Simulation summary

CoFe<sub>6</sub>Pt (space group P4/mmm, No. 123) (+0.8% biaxial strain in the (100) plane) was studied in GGA-PBEsol, where its net spin moment equals 2.27 μB per atom.
Within GGA-PBEsol, Al<sub>8</sub>BC<sub>5</sub> (space group R-3m, No. 166) (remark: doubtful) is found to have a density of states N(E) averaged over approximately E<sub>F</sub> ± 0.4 eV of 0.168 states/eV per atom.
Within GGA-PBEsol, Ge<sub>2</sub>HfO<sub>8</sub>Zr (space group P-4m2, No. 115) is found to have an isotropic shear modulus μ (Hill approximation) of 57.66 GPa, a Young's modulus (Voigt–Reuss–Hill average) of 156.6 GPa, an elastic stiffness c11 of 318.9 GPa, an elastic stiffness c12 of 101.7 GPa and an elastic stiffness c13 of 138.9 GPa.
Within GGA-PBE, wurtzite AlSb (space group P63mc) is found to have a calculated smallest direct gap of 0.945 eV. Measurements on AlSb (phase not stated) find a smallest direct gap of 2.3 eV (0 K, at zone centre).
Within optB88-vdW, Si<sub>2</sub>Ta<sub>3</sub>Zr (space group Pmc2<sub>1</sub>, No. 26) (+3% biaxial strain in the (001) plane, other dimensions held) is found to have a density of states N(E) averaged over approximately E<sub>F</sub> ± 0.4 eV of 0.633 states/eV per atom.
Mo2SSe2Te (space group P3m1) was studied in GGA-PBEsol, where its calculated smallest direct gap equals 1.359 eV.
Cd<sub>5</sub>S<sub>4</sub>Se (space group R3m, No. 160) (at 2 GPa) was studied in Stillinger-Weber (force field), where its cell volume per atom equals 24.6 Å³/atom.
Within vdW-DF-C09, FeNiB2 (space group I-4m2) is found to have a net spin moment of 0.25 μB per atom.
Within r²SCAN, Li<sub>2</sub>S<sub>4</sub>ScY (space group C2/m, No. 12) (on the lattice of Li2ScBiS4) (remark: doubtful) is found to have a harmonic average of the effective mass of holes over crystal directions of 0.978 mₑ.
Within GGA-PBEsol, Rb6ClBr5 (space group C2/m) (+1% biaxial strain in the (100) plane, other dimensions held) is found to have a CBM effective mass of 0.32 mₑ.
Within GGA-PBE, C<sub>2</sub>Ge<sub>2</sub>PbSi<sub>3</sub> (space group Pm, No. 6) is found to have a cell volume per atom of 17.5 Å³/atom.
Within LDA, rock-salt CdTe (+1% biaxial strain in the (001) plane, other dimensions held) is found to have a Fermi-surface average of v<sub>F</sub> of 5.512 10⁵ m/s.
Within MACE-MPA-0 (machine-learned potential), Mg3ZnO4 (space group Imm2) is found to have a cell volume per atom of 11.4 Å³/atom.
Within GGA-PBEsol, MnPtBi (space group P42/mmc) is found to have a formation energy per atom of 0.07 eV/atom.
Ag<sub>5</sub>Sn<sub>2</sub>Zr (space group Pmm2, No. 25) was studied in GGA-PBEsol, where its lowest q = 0 optical phonon frequency ν<sub>opt</sub> (minus sign if imaginary) equals 43.09 1/cm.
Within PET-MAD-S 1.6 (machine-learned potential), N<sub>4</sub>SnZr<sub>2</sub> (space group Imma, No. 74) (remark: without LO-TO splitting) is found to have a highest phonon wavenumber at q = 0 (without LO–TO splitting) of 810 1/cm.
Within MACE-MPA-0 (machine-learned potential), Al<sub>2</sub>O<sub>6</sub>ScY (space group R3, No. 146) is found to have a lowest q = 0 optical phonon frequency ν<sub>opt</sub> (minus sign if imaginary) of 166.5 1/cm.
Within GGA-PBEsol, a nanosheet of SSb<sub>2</sub>Te<sub>2</sub> (-0.75% biaxial strain in its plane) is found to have a strain energy per atom of 1.040 meV atom⁻¹ and a mean normal membrane stress (tension positive) of -0.677 N/m.
Within SevenNet-0 (machine-learned potential), CuN<sub>2</sub>RbY (space group P-4m2, No. 115) is found to have a lowest q = 0 optical phonon frequency ν<sub>opt</sub> (minus sign if imaginary) of -231.5 1/cm.
CV<sub>2</sub> (space group P-3m1, No. 164) (+0.75% biaxial strain in the (0001) plane) was studied in r²SCAN, where its cell volume per atom equals 10.9 Å³/atom. In the lab, unstrained CV2 (Pbcn) shows a volume of 10.99 Å³/atom (diffraction).
YAl2BN4 (space group Pm) was studied in PBE0, where its calculated smallest direct gap equals 4.085 eV.
Within PBE+U, MnO<sub>6</sub>Si<sub>2</sub>Zn (space group C2/c, No. 15) is found to have a cell volume per atom of 12.1 Å³/atom.
Ag<sub>3</sub>O<sub>2</sub>Tl (space group R-3m, No. 166) (at 7.5 GPa) was studied in GGA-PBEsol, where its density of states N(E) averaged over approximately E<sub>F</sub> ± 0.2 eV equals 0.057 states/eV per atom.
Within GGA-PBE, HfO<sub>8</sub>Sn<sub>2</sub>Zr (space group Cmm2, No. 35) is found to have a cell volume per atom of 12.7 Å³/atom.
Within GGA-PBEsol, Se (space group Pm-3m) (+3.6% biaxial strain in the (001) plane, other dimensions held) is found to have a density of states N(E) averaged over approximately E<sub>F</sub> ± 0.2 eV of 0.527 states/eV per atom and an average in-plane stress (tensile positive) of 5.730 GPa.
Within GGA-PBE, MnTe<sub>2</sub>Zr<sub>6</sub> (space group P-62m, No. 189) (+3% biaxial strain in the (10-10) plane) is found to have a calculated band-gap energy of 0.00 eV.
Within PBE+D3(BJ), S<sub>4</sub>TiZr (space group P-3m1, No. 164) (-1.2% biaxial strain in the (0001) plane) is found to have a strain energy per atom of 3.335 meV atom⁻¹ and an average in-plane stress (tensile positive) of -2.106 GPa.
Ag<sub>4</sub>Br<sub>5</sub>Na (space group C2/m, No. 12) was studied in GGA-PBE, where its harmonic average of the effective mass of holes over crystal directions equals 0.756 mₑ.
Within GGA-PBE, CsAg3O2 (space group P-3m1) is found to have a CBM effective mass of 1.28 mₑ.
F<sub>10</sub>K<sub>2</sub>OV<sub>2</sub> (space group P2/c, No. 13) was studied in r²SCAN, where its max. atomic spin moment m<sub>s</sub> equals 0.000 Bohr magnetons.
S<sub>8</sub>TaZr<sub>3</sub> (space group P2/m, No. 10) was studied in GFN1-xTB (tight binding) (remark: doubtful: it relaxed to a cell whose proportions differ from the given one's by over 8%), where its cell volume per atom equals 19.8 Å³/atom.
Within GGA-PBE, MoP (space group P6<sub>3</sub>/mmc, No. 194) (+1.5% uniaxial strain along [1-100]) (remark: doubtful) is found to have a total DOS at the Fermi energy of 0.481 states/eV per atom.